ZrTiN2 [R-3m] by GGA-PBEsol => volume 10.6 Å^3/atom
CdHgTe2 [P3m1], +2.4% uniaxial strain along [1-100] by Stillinger-Weber (force field) => volume 34.1 Å^3/atom
cristobalite-type BPO4 by GGA-PBE => volume 11.0 Å^3/atom; vs experiment: volume = 10.38 Å³/atom (diffraction)
Pt2PdNiSi4 [Pm], external pressure of 5 GPa by GGA-PBE => volume 14.1 Å^3/atom
CrMoN2 [P3m1] by SevenNet-0 (machine-learned potential) => volume 9.7 Å^3/atom
BiSbTe3 [Immm] by MACE-MPA-0 (machine-learned potential) => volume 33.4 Å^3/atom
Hg2SSe [P-4m2] by Stillinger-Weber (force field) => volume 26.6 Å^3/atom
WHfS4 [P-3m1] by PBE+D3(BJ) => volume 19.3 Å^3/atom
CoFe [P-6m2] by SevenNet-l3i5 (machine-learned potential) => volume 11.0 Å^3/atom; vs experiment: CoFe (Pm-3m): volume = 11.66 Å³/atom (diffraction)
NaFeAs [P4/nmm] by PET-OMat-S (machine-learned potential) => volume 18.1 Å^3/atom
sulphotsumoite (Bi3Te2S) by r2SCAN+D3(BJ)-ATM => volume 32.5 Å^3/atom
Ta3Nb2C5 [C2/m], +2.4% equibiaxial strain in (001) by GGA-PBE => volume 11.6 Å^3/atom
cubic perovskite CdTiO3 by GGA-PBEsol => volume 11.3 Å^3/atom; vs experiment: volume = 10.55 Å³/atom (diffraction)
fluorite CdF2 [Fm-3m] by GGA-PBEsol => volume 13.1 Å^3/atom; vs experiment: volume = 13.03 Å³/atom (diffraction)
Te3MoO12 [R-3], +0.5% equibiaxial strain in (0001) by GGA-PBE => volume 12.8 Å^3/atom
InBSb2 [P-4m2], ε_[001] = -1.5%, uniaxial by PET-OMat-S (machine-learned potential) => volume 26.4 Å^3/atom